{"compound": "Pt2NiTe3", "system": "film with its surfaces parallel to the (100) planes, about 8 Å thick (on the ordered crystal's own axes)", "method": "DFT (PBEsol)", "calculated band gap [eV]": 0.00}
{"compound": "Ge2SSe", "space_group": "Pmc2_1, #26", "system": "nanosheet, 1 layer", "measured": "bulk Ge2SSe (alloy, Pnma): band gap 1.28 eV (optical absorption)", "method": "rVV10", "calculated band gap [eV]": 1.42}
{"compound": "InAl4GaN6", "space_group": "Cm", "method": "HSE06@PBE", "calculated band gap [eV]": 3.58}
{"compound": "tetragonal SrZrO3", "method": "r2SCAN meta-GGA", "calculated band gap [eV]": 4.27}
{"compound": "ZrBr", "space_group": "R-3m, #166", "method": "r2SCAN meta-GGA", "calculated band gap [eV]": 0.00}
{"compound": "BiSbS3", "space_group": "Cm, #8", "system": "nanosheet, 1 layer", "method": "PBE+D4", "calculated band gap [eV]": 1.26}
{"compound": "TiMoSe4", "system": "nanosheet", "method": "HSE06 hybrid DFT", "calculated band gap [eV]": 0.00}
{"compound": "Ru2RhCoAl4", "space_group": "Cmmm", "method": "DFT (PBEsol)", "calculated band gap [eV]": 0.00}
{"compound": "TaAsP(1 0 0) surface", "space_group": "C2/m, #12", "system": "15.9 Å film", "method": "r2SCAN meta-GGA", "calculated band gap [eV]": 0.00}
{"compound": "Ba3Ti2NbO9", "space_group": "P-3m1, #164", "method": "DFT (PBE)", "calculated band gap [eV]": 0.00}
{"compound": "CsInI2", "space_group": "P-3m1", "system": "(10-10) surface, 4.5 Å film", "method": "HSE06@PBE", "calculated band gap [eV]": 3.01}
{"compound": "Ag2CO3", "space_group": "P21/m", "system": "(001) surface, 5.0 Å film", "measured": "bulk Ag2CO3 (monoclinic, P21/m): band gap 2.5 eV", "method": "HSE06@PBE", "calculated band gap [eV]": 2.90}
{"compound": "InTe", "space_group": "P-6m2, #187", "system": "nanosheet, 2 layers", "measured": "InTe (P63/mmc): band gap 1.8 eV (film, 2 layers, scanning tunnelling spectroscopy)", "method": "HSE06@PBE", "calculated band gap [eV]": 1.47}
{"compound": "ZnO", "space_group": "F-43m, #216", "measured": "band gap 3.27 eV (zinc blende)", "method": "HSE06 hybrid DFT", "calculated band gap [eV]": 2.30}
{"compound": "CdHg3Te4", "space_group": "P-43m, #215", "method": "HSE06 hybrid DFT", "calculated band gap [eV]": 0.25}
{"compound": "PbSe", "space_group": "Cmcm, #63", "system": "nanosheet, 3 layers", "measured": "bulk PbSe (phase not stated): band gap 0.27 eV (bulk)", "method": "HSE06@PBE", "calculated band gap [eV]": 1.43}